DFT results

With BEEF-vdW, we obtain for Hg substituting for Tl (site 1 of 2) in RbTlBr3 (R-3) (1 in 6) a computed widest gap near the Fermi level of 1.207 eV and a computed gap between filled and empty levels of 0.000 eV.
Calculations on a Si atom occupying an O lattice site (site 6 of 8) in triclinic BiNbO₄ (site fraction 1/16) with HSE06 yield a substitution energy of 6.8 eV.
Calculations on As substituting for Sb (site 4 of 6) in In5GaSb6 (Cm) (1 in 18) with r2SCAN yield a lattice constant a of 15.14 Å, a lattice constant b of 4.575 Å, a lattice constant c of 12.94 Å, a mean distance from the doped site to its 4 nearest neighbours of 2.676 Å and a change in volume per atom of -1.243 %.
Calculations on a Ti atom occupying an Al lattice site in cubic PdAl₂ (Fm3̄m) (site fraction 1/32) with MS1 (remark: doubtful) yield a density of states within about 0.4 eV of the Fermi level of 0.378 states/eV per atom.
Calculations on a neutral Sr vacancy in rhombohedral SrCaNI (R3m) (28-atom supercell) with DD-RSH-CAM yield a computed widest gap near the Fermi level of 1.230 eV, a computed gap between filled and empty levels of 1.187 eV, a net spin moment of the cell of 2 μB and a largest spin moment on one atom of 0.660 μB.
With PBEsol, we obtain for trigonal HfZr₂Co₃ (P3̄m1) (remark: doubtful) a density of states within about 0.4 eV of the Fermi level of 0.999 states/eV per atom and a spin polarisation near the Fermi level of -2.84 %.
With OFR2, we obtain for a neutral native Se interstitial in monoclinic TaSn₂S₄Se₂ (C2/m) (27-atom supercell) a density of states within about 0.4 eV of the Fermi level of 0.262 states/eV per atom.
Calculations on the trigonal Mn₂Ga₂Sn(101̄0) surface (P3̄m1) (7.5-Å-thick slab) with PBEsol yield a work function of 4.3 eV.
With BEEF-vdW, we obtain for a Br atom occupying a Se lattice site (site 2 of 4) in triclinic AgBSe₂ (P1) (site fraction 1/16) (remark: doubtful: it includes the strain energy of another functional's geometry) a substitution energy of 1.2 eV.
With HISS, we obtain for the (100) surface of YNbSi (I4/mmm) (7.9 Å film) a work function of 3.6 eV.
With LDA, we obtain for orthorhombic FeAl₆ (Cmcm) a density of states within about 0.4 eV of the Fermi level of 0.333 states/eV per atom.
With r2SCAN, we obtain for rhombohedral In₅Ga₂As₇ (R3m) a lattice constant a of 4.233 Å and a lattice constant c of 72.74 Å.
Calculations on triclinic Sr₂BiSbV₂O₁₀ (P1) with HSE06 yield a density of 4.938 g/cm³, a mean distance to the nearest neighbour of 1.888 Å, a lattice constant a of 5.876 Å, a lattice constant b of 7.083 Å, a lattice constant c of 7.233 Å and a mean distance from Bi to its 5 nearest neighbours of 2.282 Å.
Calculations on a Hf atom occupying a Zr lattice site in orthorhombic ZrPd₂Cu (Pmmn) (site fraction 1/8) with r2SCAN yield a density of states within about 0.4 eV of the Fermi level of 0.405 states/eV per atom.
Calculations on the hexagonal MgYbGa₄(112̄0) surface (P6̄m2) (6.5-Å-thick slab) with HSE06 yield a density of states within about 0.2 eV of the Fermi level of 0.277 states/eV per atom.
With HSE06, we obtain for the orthorhombic Zr₃AlN(110) surface (Cmcm) (12.8-Å-thick slab) a work function of 3.3 eV.
Calculations on the (100) surface of TbTiSi (P4/nmm) (6.0 Å film) with PBEsol yield a work function of 3.5 eV.
With LDA, we obtain for the cubic Cr₄SnS₈(001) surface (F4̄3m) (10.0-Å-thick slab) a net magnetic moment of 0.9 μB/atom.
With r2SCAN, we obtain for a Cl atom occupying a Br lattice site (next to 1 Bi) in vacancy-ordered layered perovskite Cs₃Bi₂Br₉ (site fraction 1/18) a substitution energy of -0.3 eV.
With LDA, we obtain for Te substituting for S in Nb2SC MAX phase (P63/mmc) (1 in 8) a density of states within about 0.4 eV of the Fermi level of 0.457 states/eV per atom.
With r2SCAN+D3(BJ), we obtain for a 2D form of rhombohedral InSb₂Te₄ (R3̄m) (layer count 1) a mean distance to the nearest neighbour of 3.027 Å, a height between the outermost atoms of 11.00 Å and a lattice constant a of 4.287 Å.
With r2SCAN, we obtain for tetragonal Au₃Mg₂Cu₂ (I4mm) a volume of 16 Å³/atom.
Calculations on a neutral Ga vacancy (site 4 of 4) in monoclinic Ga₂AlN₃ (Pm) (48-atom supercell) with LDA yield a net spin moment of the cell of 3 μB and a largest spin moment on one atom of 0.687 μB.
Calculations on rhombohedral Ca₄IrO₆ (R3̄c) with r2SCAN+D3(BJ)-ATM yield a largest spin moment on one atom of 0.508 μB. In experiments on Ca4IrO6 (R-3c), the ordered moment is 0.42 μB (for Ir, 4 K, neutron powder diffraction).